compound & symmetry & system & experiment & theory & remark & highest-frequency Γ mode without LO–TO splitting [cm^-1] \\
\hline
Sn4GeSe5 & #79 & - & - & SevenNet-l3i5 (machine-learned potential) & without LO-TO splitting & 131 \\
In2AsBi & I-42d & - & - & DFT (PBEsol) & without LO-TO splitting & 206 \\
La3ZnIn2 & #123 & +2.25% (001) biaxial strain & - & HSE06 hybrid DFT & without LO-TO splitting & 112 \\
ScInS2 & #166 & - & - & DFT (PBEsol) & without LO-TO splitting & 316 \\
Mg2Cd2HgTe5 & #160 & - & - & PET-OMAD-S (machine-learned potential) & without LO-TO splitting & 263 \\
Ba2MgS3 & #71 & - & - & MACE-MPA-0 (machine-learned potential) & without LO-TO splitting & 238 \\
CoO & P42/mmc & - & CoO (Fm-3m): highest zone-centre phonon 335.2 cm⁻¹ (295 K, infrared reflectivity) & DFT (PBEsol) & without LO-TO splitting & 620 \\
CoCu5 & P4/mmm & +2.25% uniaxial strain along [001] & - & r2SCAN meta-GGA & without LO-TO splitting & 253 \\
Au7Ge & #225 & - & - & HSE06 hybrid DFT & without LO-TO splitting & 143 \\
La6LuScO2 & #225 & +0.5% (001) biaxial strain & - & DFT (PBEsol) & without LO-TO splitting & 343 \\
Al3BNP3 & #8 & - & - & SOGGA & without LO-TO splitting & 741 \\
MgNb2O6 & #12 & - & MgNb2O6 (Pbcn): highest zone-centre phonon 906.8 cm⁻¹ (powder, doped, Raman) & r2SCAN meta-GGA & without LO-TO splitting & 871 \\
MgBe5S2Te4 & #156 & +3% strain along [0001], no Poisson relaxation & - & r2SCAN meta-GGA & without LO-TO splitting & 579 \\
Ti3ReNi2 & #123 & - & - & HSE06 hybrid DFT & without LO-TO splitting & 335 \\
LiFeF6 & #148 & under +1.8% shear between [0001] and [11-20] & - & HSE06 hybrid DFT & without LO-TO splitting & 684 \\
MgFePt2 & P4/mmm & +0.5% biaxial strain in the (001) plane & - & SevenNet-l3i5 (machine-learned potential) & doubtful: it relaxed to a cell whose proportions differ from the given one's by over 8%; without LO-TO splitting & 339 \\